compound, symmetry, system, lab value, method, remark, result
In4C3, No. 166, -, -, r²SCAN, -, ΔEf 0.84 eV per atom
Zr4NiGa, No. 124, at 3 GPa, -, r²SCAN, -, density of states within about 0.4 eV of the Fermi energy 1.123 states/eV per atom
tetragonal molybdenum dioxide, -, "+1.5% biaxial strain in the (110) plane, other dimensions held", -, PET-OMat-S (machine-learned potential), -, energy relative to the unstrained structure 9.068 meV/atom; mean in-plane stress (negative in compression) 7.826 GPa
GaAl2P3, Cc, -1% uniaxial strain along [100], -, SevenNet-0 (machine-learned potential), -, average volume per atom 20.8 Å^3/atom
eta-AuSn4, No. 68, started as Ccce, AuSn4 (Aea2): volume 24.84 Å³/atom (diffraction), PET-MAD-S 1.6 (machine-learned potential), -, average volume per atom 25.6 Å^3/atom
Sc2MnC2, C2/m, -, -, PET-OMat-S (machine-learned potential), -, B0 133 GPa
calcium metavanadate, No. 12, +1.2% biaxial strain in the (001) plane, -, HSE06, -, computed VBM–CBM gap 4.53 eV
VNi5, F-43m, -, -, PBEsol, -, density of states within about 0.2 eV of the Fermi energy 0.820 states/eV per atom
IrNiSi, No. 129, -, -, r²SCAN+rVV10, -, computed VBM–CBM gap 0.00 eV
HfZrVS6, No. 8, spins alternating (010) planes, -, LDA, -, net magnetic moment μ 0.00 Bohr magnetons per atom
VNi2S6, C2/m, -, -, PBEsol+DMFT, -, computed VBM–CBM gap 0.00 eV
ordered GaTe0.5Se0.5, -, two-dimensional (2D) nanosheet, -, rSCAN, doubtful, E_vac − E_CBM 4.13 eV
ordered Si0.5Ge0.5, No. 164, -, -, GFN1-xTB (tight binding), -, average volume per atom 23.2 Å^3/atom
SrCaFe2O4, No. 139, -, -, PET-OMat-S (machine-learned potential), -, B0 100 GPa
SrZrP2O8, No. 164, -, -, DD-RSH-CAM, -, computed VBM–CBM gap 7.71 eV
titanium monosilicide, No. 65, -, "TiSi (Pnma): band gap 0 eV (metallic, no gap)", SCAN+rVV10, -, computed VBM–CBM gap 0.00 eV